Calculated properties

r²SCAN+rVV10 gives AgBi2Te4 (space group R-3m) a B0 of 41 GPa.
r2SCAN predicts that IrGe (space group Pnma) has a B0 of 185 GPa.
r2SCAN gives Ga4SnC4 (space group P63mc) a B0 of 146 GPa.
r²SCAN+U predicts that Li2Zn2Mo3O12 (space group P-1) has a B0 of 68 GPa.
r2SCAN gives Cd5TeS4 (space group I-4m2) a B0 of 56 GPa.
r2SCAN predicts that Na2AgP (space group Cmcm) has a B0 of 35 GPa.
r2SCAN predicts that Sr2Zn2As3 (space group C2/m) has a B0 of 55 GPa.
r2SCAN predicts that MgZnO2 (space group I4_1/amd) has a B0 of 179 GPa.
r²SCAN+rVV10 predicts that Nd3AlSe6 (space group Cmc2_1) has a B0 of 57 GPa.
r²SCAN+U gives CaLaCrVO6 (space group Pc) a B0 of 190 GPa.
r2SCAN predicts that Na2O (space group Fm-3m) has a B0 of 53 GPa. In experiments on it, the bulk modulus is 55.6 GPa (synchrotron powder X-ray diffraction in a diamond anvil cell).
r²SCAN+D4 gives AsO2 (space group Pnma) a B0 of 42 GPa.
r²SCAN+rVV10 gives kesterite-type Cu2MgSnSe4 a B0 of 62 GPa.
r²SCAN+rVV10 gives In4Sb3P (space group I-42m) a B0 of 51 GPa.
r2SCAN gives L21 Ni2ZrSn a B0 of 162 GPa.
r²SCAN+rVV10 predicts that α-LiFeO2-type LiInO2 has a B0 of 113 GPa.
r2SCAN predicts that Fe5GaGe2 (space group I4/mmm) has a B0 of 134 GPa.
r²SCAN+rVV10 predicts that SnS2 (space group I-42d) has a B0 of 19 GPa. Measurements on SnS2 (P-3m1) find a bulk modulus of 27.9 GPa.
r2SCAN gives Sc4PdTe (space group P21/m) a B0 of 80 GPa.
r2SCAN gives AgZnGa (space group F-43m) a B0 of 75 GPa.
r2SCAN predicts that Ti6ON2 (space group Pnnm) has a B0 of 205 GPa.
r2SCAN gives In2GeS4 (space group C2/m) a B0 of 58 GPa.
r2SCAN predicts that B2 TiCo has a B0 of 161 GPa. As measured, it has a bulk modulus of 154 GPa.
PBEsol gives Sc2Ni2Si (space group Immm) a B0 of 132 GPa.